First-principles data

Ta₄V₉ (R-3m) by DFT-r2SCAN -> atomic volume 15 Å^3/atom
Ba₄O₃ (R-3m) by DFT-r2SCAN -> atomic volume 26 Å^3/atom
cubic BaThO₃ by DFT-r2SCAN -> atomic volume 19 Å^3/atom; vs measured: volume 17.98 Å³/atom (diffraction)
CeSbS (P4/nmm) by r²SCAN+rVV10 -> atomic volume 25 Å^3/atom
MgSi (P2₁/m) by DFT (LDA) -> atomic volume 18 Å^3/atom
orthorhombic Sb2Se3 (Pnma) by r²SCAN+rVV10 -> atomic volume 28 Å^3/atom; vs measured: volume 26.92 Å³/atom (diffraction)
Tb₂Sn₂O₇ (Fd-3m) by DFT-r2SCAN -> atomic volume 13 Å^3/atom
PdPtBi2 (P-3m1) by r²SCAN+rVV10 -> atomic volume 22 Å^3/atom
La4As3Se (I4/mmm) by r²SCAN+rVV10 -> atomic volume 29 Å^3/atom
ZrNiCd (Cmcm) by DFT-r2SCAN -> atomic volume 18 Å^3/atom
Sc5Zn2Sb (I4/mcm) by r²SCAN+rVV10 -> atomic volume 21 Å^3/atom
Hf₂Sn (I4/mcm) by DFT-r2SCAN -> atomic volume 22 Å^3/atom
BiTh₂N₂ (I4/mmm) by DFT-r2SCAN -> atomic volume 23 Å^3/atom; vs measured: volume 22.62 Å³/atom (diffraction)
MgAl₁₀O₁₆ (R3m) by DFT-r2SCAN -> atomic volume 9 Å^3/atom
ScBO₃ (C2/c) by DFT-r2SCAN -> atomic volume 9 Å^3/atom; vs measured: ScBO3 (R-3c): volume 9.93 Å³/atom (diffraction)
KIn₅Se₈ (C2/m) by r²SCAN+rVV10 -> atomic volume 27 Å^3/atom
GdSbI₆ (C2) by r²SCAN+rVV10 -> atomic volume 42 Å^3/atom
Hf₄Cd₂O (C2/m) by DFT-r2SCAN -> atomic volume 19 Å^3/atom
RuTe₈S₇O₃₂ (P1) by DFT-r2SCAN -> atomic volume 16 Å^3/atom
Sr₃LaO₄ (C2/m) by DFT-r2SCAN -> atomic volume 17 Å^3/atom
Sc₃Pt₄Al₇ (C2/m) by DFT-r2SCAN -> atomic volume 17 Å^3/atom
Cr₄RhSn₃(PO₄)₈ (Cm) by r²SCAN+U -> atomic volume 12 Å^3/atom
NiAl₅ (I4/mcm) by DFT-r2SCAN -> atomic volume 15 Å^3/atom
LaNi₈P₂ (C2/m) by DFT-r2SCAN -> atomic volume 12 Å^3/atom